With DFT (r2SCAN), we obtain for NiAsS in P213 (remark: the magnetic order is undecided) a net spin moment of 0.13 Bohr magnetons per atom.

With DFT (r2SCAN), we obtain for orthorhombic Li2As in Pnma a heat of formation of -0.72 eV atom⁻¹.

With vdW-DF-cx, we obtain for Ge2Br in P-3m1 a theoretical density of 4.52 g/cm3 and an E_compound − E_competing phases of 59 meV atom⁻¹.

Calculations on cubic Li6SiO4Cl2 in F-43m with r2SCAN+rVV10 yield a theoretical density of 2.15 g/cm3, an E_compound − E_competing phases of 35 meV atom⁻¹ and an atomization energy per atom of 4.60 eV atom⁻¹.

Calculations on orthorhombic lithium magnesium germanate in Pmn2_1 with DFT (r2SCAN) yield a net spin moment of 0.00 Bohr magnetons per atom.

Calculations on rhombohedral La3Ni2Ge2P in R-3m with DFT (r2SCAN) yield a heat of formation of -1.00 eV atom⁻¹.

Calculations on hexagonal HfBeSi in P6_3/mmc with DFT (r2SCAN) yield a net spin moment of 0.00 Bohr magnetons per atom.

With r2SCAN+rVV10, we obtain for rhombohedral Hg2Sb2Te3 in R-3m a volume of 30.6 Å3/atom.

Calculations on hexagonal SrPdP in P6_3/mmc with r2SCAN+rVV10, from the optical spectrum yield a Drude plasma frequency of 4.85 eV.

With DFT (r2SCAN), we obtain for triclinic Cs3TlAs4F16 in P1 a net spin moment of 0.00 Bohr magnetons per atom.

With r2SCAN+U, we obtain for monoclinic CuNiCo2O4 in P2/m a computed E_gap of 0.56 eV.

With DFT-PBEsol, we obtain for La3AlCl3 in Pm-3m an intrinsic (phonon-limited) resistivity along the easy transport direction at 300 K of 25.19 uOhm cm, a ratio of the resistivity along the least conductive direction to that along the most conductive of 1.00, a ρph(77 K) from Ziman's resistivity formula of 4.21 uOhm cm, a phonon-limited temperature coefficient of resistivity α (300 K) of 0.363 % per K, a Drude scattering time τ at 300 K of 32.3 fs and an unscreened plasma energy ħω_p calculated with the PBEsol functional of 2.45 eV.

With DFT (r2SCAN), we obtain for orthorhombic LaB2N3 in Cmc2_1 a net spin moment of 0.00 Bohr magnetons per atom.

In experiments on PbHfO3 (Pbam), the volume is 14.10 Å³/atom (100 K, diffraction). With DFT (LDA), we obtain for orthorhombic lead hafnate in Amm2 a volume of 13.8 Å3/atom.

When BaTiO3 (P63/mmc) is measured, the refractive index is 2.2 (hexagonal, mean index). When BaTiO3 (phase not stated) is measured, the size of the birefringence is 0.056 (single crystal, at 546 nm, flux-grown, ferroelectric phase). Calculations on hexagonal barium titanium oxide with r2SCAN with independent particles and HSE06's gap, at long wavelengths yield a long-wavelength birefringence in the independent-particle approximation of 0.027 and a n(0) (IPA) of 2.22.

With r2SCAN+rVV10, we obtain for Y7Ru2Rh4Cl2 in I4/mmm (wavelength: 633, thickness: 10) a minimum plasma frequency over polarization directions of 0.26 eV, a R(633 nm) of 43 %, a plasmonic quality factor −ε1/ε2 at 633 nm of 0.10, a CIE L* of 69, an a* (redness/greenness) of 1 and a b* color value (+ yellow, − blue) of 7.

With r2SCAN+rVV10, we obtain for tetragonal LaNi2Ge2 in I4/mmm a volume of 17.1 Å3/atom.

With linear response in PBEsol, we obtain for rhombohedral Th2SnPo in R3m an EPC constant λ of 0.16.

With hybrid DFT (HSE06), we obtain for monoclinic BaBO2(OH) in P2_1/c a computed E_gap of 6.44 eV.

Calculations on monoclinic CuZrTe2 in Pm with DFT (r2SCAN) yield a computed E_gap of 0.00 eV.

Measurements on KLiTe (P4/nmm) find a volume of 30.12 Å³/atom (diffraction). Calculations on tetragonal KLiTe in P4/nmm with r2SCAN+rVV10 yield a volume of 29.4 Å3/atom.

Calculations on rhombohedral KPd2S3 in R-3m with DFT (r2SCAN) yield a high-frequency dielectric constant ε∞ of 8.60, a frequency of the softest optical mode at the Brillouin-zone center of 50 cm^-1 and a max. Gamma-point phonon frequency (incl. LO/TO splitting) of 339 cm^-1.

With DFT (r2SCAN), we obtain for Cu2CoRhO4 in P2/m a clamped-ion permittivity ε∞ computed with the r2SCAN functional of 10.29.

When LaRu4P12 (Im-3) is measured, the bulk modulus is 170 GPa (synchrotron powder XRD in diamond anvil cell to 10 GPa). Calculations on LaRu4P12 in Im-3 with PBEsol, Reuss's bound at 300 K yield a PBEsol Reuss bulk modulus KR at 300 K of 173.2 GPa.